{"formula": "Cr2OSI2", "sg": "Pmm2", "case": "at 2 GPa", "xc": "rev-vdW-DF2", "net moment [μB/atom]": 1.00}
{"formula": "Sr8RuMn3O16 (strontium ruthenium manganese oxide)", "sg": "I4/mmm, #139", "xc": "r²SCAN", "net moment [μB/atom]": 0.46}
{"formula": "BaTi2Cr2O9 (barium titanium chromium oxide)", "sg": "Pmmn, #59", "xc": "PBE+U", "net moment [μB/atom]": 0.29}
{"formula": "Ti-Cr-Au-Ga compound Ti2Cr3AuGa3", "sg": "P6_3/mcm, #193", "xc": "GGA-PBE", "net moment [μB/atom]": 0.85}
{"formula": "Zr2Fe3Ge (zirconium iron germanide)", "sg": "P6_3/mmc, #194", "case": "-2.4% (0001) biaxial strain", "xc": "r²SCAN", "net moment [μB/atom]": 0.73}
{"formula": "SrCaFeNbO6", "sg": "F-43m", "case": "at 10 GPa", "xc": "GGA-PBE", "remark": "doubtful", "net moment [μB/atom]": 0.10}
{"formula": "FeB-type manganese monoboride", "case": "↑↓↑↓ spin stacking of (010) planes", "measured": "MnB (Pnma): saturation moment per atom = 0.96 μB (0 K)", "xc": "r²SCAN", "net moment [μB/atom]": 0.00}
{"formula": "Fe-Au-Ga compound Fe2AuGa", "sg": "P4/mmm, #123", "case": "at the lattice parameters of Re2AuGa", "xc": "revPBE", "net moment [μB/atom]": 1.29}
{"formula": "LaMn4Zn8", "sg": "I4/mmm", "xc": "PW91", "net moment [μB/atom]": 0.78}
{"formula": "ordered MnS0.8Se0.2", "sg": "R3m, #160", "xc": "GGA-PBEsol", "net moment [μB/atom]": 2.36}
{"formula": "MoS3SeV", "sg": "P3m1, #156", "xc": "WC", "net moment [μB/atom]": 0.09}
{"formula": "Mn2Nb Laves phase", "xc": "GGA-PBE", "net moment [μB/atom]": 0.23}
{"formula": "Mn2ZnS3 (manganese zinc sulfide)", "sg": "Immm, #71", "case": "uniaxial strain ∥ [001]: +4.5%, transverse dimensions constant", "xc": "HSEsol", "remark": "not the ground state", "net moment [μB/atom]": 1.67}
{"formula": "Fe2Ni2O", "sg": "Cmmm", "case": "+1.5% uniaxial strain along [001], other dimensions held", "xc": "GGA-PBEsol", "net moment [μB/atom]": 1.50}
{"formula": "Fe-Co-Pd compound FeCoPd", "sg": "I4mm, #107", "xc": "LDA", "net moment [μB/atom]": 1.62}
{"formula": "C2CrTi3", "sg": "P6_3/mmc, #194", "xc": "GGA-PBEsol", "net moment [μB/atom]": 0.33}
{"formula": "Fe-Pt-Pd-Ni compound FePtPdNi", "sg": "Pmmm, #47", "case": "-1.5% (010) biaxial strain", "xc": "GGA-PBEsol", "net moment [μB/atom]": 1.16}
{"formula": "CrGaF5 (chromium gallium fluoride)", "sg": "Immm, #71", "case": "+4.5% (010) biaxial strain", "xc": "GGA-PBEsol", "net moment [μB/atom]": 0.57}
{"formula": "KLiMn3O6 (potassium lithium manganese oxide)", "sg": "C2, #5", "xc": "r²SCAN", "remark": "doubtful: the run may have ended in a false, metastable or unconverged electronic or spin state", "net moment [μB/atom]": 0.45}
{"formula": "silver chromium disulfide (AgCrS2)", "sg": "R-3m, #166", "xc": "GGA-PBE", "net moment [μB/atom]": 0.00}
{"formula": "LiCu2F5 (lithium copper fluoride)", "sg": "Cmcm, #63", "case": "-1.2% uniaxial strain parallel to [001]", "xc": "GGA-PBEsol", "net moment [μB/atom]": 0.25}
{"formula": "CoZnO2 (cobalt zinc oxide)", "sg": "P3m1, #156", "case": "ordered P3m1 structure with 33% unlike-atom pairs", "xc": "GGA-PBE", "net moment [μB/atom]": 0.74}
{"formula": "tetrataenite (FeNi)", "case": "+0.5% uniaxial strain parallel to [100]", "measured": "unstrained Fe0.5Ni0.5 (alloy, Fm-3m): saturation moment per atom = 1.65 μB (magnetisation)", "xc": "LDA (VWN)", "net moment [μB/atom]": 1.54}
{"formula": "europium titanium oxide (EuTiO3)", "sg": "I4/mcm, #140", "case": "+2.4% (001) biaxial strain", "measured": "unstrained EuTiO3 (I4/mcm): saturation moment per atom = 1.386 μB (powder, in a saturating field, 1.3 K, saturation magnetisation above 1.4 T)", "xc": "r²SCAN", "net moment [μB/atom]": 1.40}